With PET-OMat-S (machine-learned potential), we obtain for GaB4P5 (R3m, rhombohedral) (remark: without LO-TO splitting) a highest zone-center phonon of 780 cm-1.
With DFT-PBEsol, we obtain for Co4Ga3Sn intermetallic (P4/mmm, tetragonal) a density of 9.510 g/cm³, a mean distance to the nearest neighbour of 2.493 Å, a lattice constant a of 2.860 Å, a lattice constant c of 12.03 Å and a mean distance from the Sn site to its 8 nearest neighbours of 2.681 Å.
With DFT-PBEsol, we obtain for Mn2Cu3Al intermetallic (P4mm, tetragonal) a density of states within about 0.2 eV of the Fermi level of 0.652 states/eV per atom, a spin polarisation near the Fermi level of -43.99 % and a largest spin moment on one atom of 3.193 μB. In experiments on Mn2Cu3Al (cubic, Fd-3m), the ordered moment is 4.5 μB (for Mn, 4.2 K).
With HISS, we obtain for Na2VS2F (C2/m, monoclinic) (+1.12% shear strain between [010] and [100]) a magnetic moment of 0.0 μB/atom.
Calculations on ordered HfTe0.75Se1.25 (Pm, monoclinic) with DFT-r2SCAN yield a density of 7.391 g/cm³, a mean distance to the nearest neighbour of 2.691 Å, a lattice constant a of 6.481 Å, a lattice constant b of 3.874 Å, a lattice constant c of 13.36 Å and a β of the conventional cell of 91.78 °.
Calculations on Cd3Dy intermetallic (Fm-3m, cubic) with BLYP+U+SOC (remark: not the ground state) yield a density of states within about 0.2 eV of the Fermi level of 0.539 states/eV per atom, a largest spin moment on one atom of 4.908 μB and a largest orbital moment on one atom, in size of 1.883 μB.
Calculations on Sn3SeTe2 (C2/c, monoclinic) (-1.6% biaxial strain in the (001) plane) with DFT-r2SCAN yield an energy relative to the unstrained cell of 3.262 meV/atom and a mean in-plane stress, positive in tension of -1.016 GPa.
With PET-OMAD-S (machine-learned potential), we obtain for MoWPt4Si6 (molybdenum tungsten platinum silicide) (Pm, monoclinic) (-2% biaxial strain in the (001) plane) a volume of 14 Å³/atom.
With SevenNet-l3i5 (machine-learned potential), we obtain for ordered Mg0.75Hg0.25Se (Pmm2, orthorhombic) (on the lattice of Cd3HgSe4) a shear modulus (Hill average) of 17.72 GPa, a Young's modulus (Hill average) of 45.08 GPa, a Poisson's ratio (Hill average) of 0.273, a longitudinal speed of sound in a polycrystal of 3.737 km/s, a transverse speed of sound in a polycrystal of 2.090 km/s and an elastic Debye temperature of 222.5 K.
With DFT-HSE06, we obtain for GaAl6P2As5 (Imm2, orthorhombic) a theoretical smallest direct gap of 2.128 eV.
With DFT-HSE06, we obtain for Al2Ga2N3As (P3m1, trigonal) a theoretical band gap of 0.0 eV.
With PET-OMat-S (machine-learned potential), we obtain for trigonal BaSi2 (P-3m1, trigonal) (-1.5% biaxial strain in the (11-20) plane) a volume of 25 Å³/atom. In the lab, unstrained BaSi2 (P-3m1) shows a volume of 25.20 Å³/atom (diffraction).